First-principles data

GaCr3Te8 (R-3m) / r2SCAN+rVV10 / maximum magnetic moment on an individual atom 3.06 Bohr magnetons / magnetization 0.00 T / Fermi-level spin polarization magnitude 0.00 % / E(lowest non-FM order) − E(FM) -39.2 meV per magnetic atom
triclinic RuBiO5 (P1) / r2SCAN+rVV10 / maximum magnetic moment on an individual atom 0.43 Bohr magnetons / magnetization 0.00 T / E(lowest non-FM order) − E(FM) -4 meV per magnetic atom
rhombohedral Al7ZnAg8O16 (R-3m) / r²SCAN / maximum magnetic moment on an individual atom 0.10 Bohr magnetons / magnetization 0.03 T / E(lowest non-FM order) − E(FM) 40 meV per magnetic atom
rhombohedral SmCeN2 (R-3m) / r²SCAN (remark: 4f moments left out; the magnetic order is undecided) / maximum magnetic moment on an individual atom 0.56 Bohr magnetons / magnetization 0.12 T / Fermi-level spin polarization magnitude 66 % / E(lowest non-FM order) − E(FM) 0.0 meV per magnetic atom
tetragonal HgFe3 (P4_2/mcm) / r²SCAN / maximum magnetic moment on an individual atom 3.00 Bohr magnetons / magnetization 1.71 T / Fermi-level spin polarization magnitude 60 % / E(lowest non-FM order) − E(FM) 54 meV per magnetic atom
Sr3Nb4Zn10 (P-6m2) / r2SCAN+rVV10 (remark: the magnetic order is undecided) / maximum magnetic moment on an individual atom 0.21 Bohr magnetons / magnetization 0.01 T / Fermi-level spin polarization magnitude 5 % / E(lowest non-FM order) − E(FM) 1 meV per magnetic atom
tetragonal BiAlTa6 (I4/mmm) / r²SCAN / maximum magnetic moment on an individual atom 0.23 Bohr magnetons / magnetization 0.00 T / Fermi-level spin polarization magnitude 0.00 % / E(lowest non-FM order) − E(FM) -12 meV per magnetic atom
tetragonal Ga6Ag5O12 (I-4) / r²SCAN (remark: the magnetic order is undecided) / maximum magnetic moment on an individual atom 0.19 Bohr magnetons / magnetization 0.04 T / Fermi-level spin polarization magnitude 77 % / E(lowest non-FM order) − E(FM) 1 meV per magnetic atom
tetragonal Bi2MnLa (P4/nmm) / r²SCAN (remark: the magnetic order is undecided) / maximum magnetic moment on an individual atom 4.27 Bohr magnetons / magnetization 0.00 T / Fermi-level spin polarization magnitude 0.00 % / E(lowest non-FM order) − E(FM) -1 meV per magnetic atom
monoclinic VTa4Ca4CsO16 (P2_1/c) / r²SCAN / maximum magnetic moment on an individual atom 1.41 Bohr magnetons / magnetization 0.00 T / E(lowest non-FM order) − E(FM) -13 meV per magnetic atom
orthorhombic Ru3TiO8 (Immm) / r²SCAN (remark: the magnetic order is undecided) / maximum magnetic moment on an individual atom 1.03 Bohr magnetons / magnetization 0.00 T / Fermi-level spin polarization magnitude 0.00 %
rhombohedral Pt2Ir2Ni3 (R-3m) / r²SCAN (remark: the magnetic order is undecided) / maximum magnetic moment on an individual atom 0.91 Bohr magnetons / magnetization 0.00 T / Fermi-level spin polarization magnitude 0.00 % / E(lowest non-FM order) − E(FM) -24 meV per magnetic atom
rhombohedral NiCr3Ru4B8O24 (R-3) / r²SCAN (remark: the magnetic order is undecided) / maximum magnetic moment on an individual atom 2.44 Bohr magnetons / magnetization 0.20 T / Fermi-level spin polarization magnitude 100 % / E(lowest non-FM order) − E(FM) -33.4 meV per magnetic atom
trigonal MnNaTe2 (P-3m1) / r²SCAN (remark: the magnetic order is undecided) / maximum magnetic moment on an individual atom 4.16 Bohr magnetons / magnetization 0.43 T / Fermi-level spin polarization magnitude 99 % / E(lowest non-FM order) − E(FM) 3.5 meV per magnetic atom
Sr2BeSi (P63/mmc) / r2SCAN+rVV10 (remark: the magnetic order is undecided) / maximum magnetic moment on an individual atom 0.06 Bohr magnetons / magnetization 0.02 T / Fermi-level spin polarization magnitude 9 %
cubic dititanium monoxide (Fd-3m) / r²SCAN (remark: the magnetic order is undecided) / maximum magnetic moment on an individual atom 0.20 Bohr magnetons / magnetization 0.00 T / Fermi-level spin polarization magnitude 0.00 % / E(lowest non-FM order) − E(FM) -3 meV per magnetic atom
hexagonal Cu3La4Si3I (P-6m2) / r²SCAN (remark: the magnetic order is undecided) / maximum magnetic moment on an individual atom 0.10 Bohr magnetons / magnetization 0.05 T / Fermi-level spin polarization magnitude 29 %
Ti2Si2O7 (P-1) / r2SCAN+U / maximum magnetic moment on an individual atom 0.71 Bohr magnetons / magnetization 0.00 T / E(lowest non-FM order) − E(FM) -3.2 meV per magnetic atom
monoclinic GeMoO6P (P2_1/c) / r2SCAN+U+rVV10 / maximum magnetic moment on an individual atom 1.63 Bohr magnetons / magnetization 0.00 T / E(lowest non-FM order) − E(FM) -64 meV per magnetic atom
B2 NiMn (Pm-3m) / r²SCAN / maximum magnetic moment on an individual atom 3.78 Bohr magnetons / magnetization 2.25 T / Fermi-level spin polarization magnitude 40 % / E(lowest non-FM order) − E(FM) 139 meV per magnetic atom
ZrMoO4 (P21/c) / SCAN (remark: the magnetic order is undecided) / maximum magnetic moment on an individual atom 0.20 Bohr magnetons / magnetization 0.00 T / Fermi-level spin polarization magnitude 0.00 % / E(lowest non-FM order) − E(FM) -3 meV per magnetic atom
orthorhombic TaTi3FeO10 (Imma) / HSE / maximum magnetic moment on an individual atom 3.88 Bohr magnetons / magnetization 0.00 T
Ti33Ge2Si13 (F222) / r²SCAN / maximum magnetic moment on an individual atom 0.32 Bohr magnetons / Fermi-level spin polarization magnitude 3 %
cubic FeCsO2 (P2_13) / GGA-PBEsol / maximum magnetic moment on an individual atom 3.05 Bohr magnetons / magnetization 0.00 T / E(lowest non-FM order) − E(FM) -805 meV per magnetic atom [experimental value: FeCsO2 (Pbca): ordered moment 3.9 μB (for Fe, neutron powder diffraction)]